DFT results

crystal  symmetry  functional  volume [Å³/atom]  experiment
Al3C3Tm  No. 194  HSE06 hybrid DFT  12  -
NbI2Cl2  Immm  HSE06+D3  29  -
BeSe2Zn  No. 122  HSE06 hybrid DFT  20  -
Cu2S4SnZn  No. 31  HSE06 hybrid DFT  20  Cu2S4SnZn (I-4): volume = 20.02 Å³/atom (293 K, diffraction)
GdO4Ta  No. 13  r2SCAN meta-GGA  13  volume = 12.61 Å³/atom (diffraction)
In5Ir  No. 140  DFT (PBEsol)  22  -
Fe6IrSi  No. 123  r2SCAN meta-GGA  12  -
RbAgCd2  R3m  vdW-DF3-opt2  32  -
O2SrZn  No. 62  HSE06 hybrid DFT  14  volume = 13.90 Å³/atom (diffraction)
BaSrHfZrO6  F-43m  r2SCAN meta-GGA  14  -
LaHg2Te  Cmcm  r2SCAN+rVV10  28  -
ZrTa2C  P4/nmm  r2SCAN meta-GGA  16  -
BSe  No. 166  r2SCAN+rVV10  16  -
phenakite-type Li2O4Se  -  r2SCAN meta-GGA  12  volume = 12.41 Å³/atom (diffraction)
Ga2Mg4N  No. 141  r2SCAN meta-GGA  16  -
gray As  -  rev-vdW-DF2  22  volume = 21.53 Å³/atom (diffraction)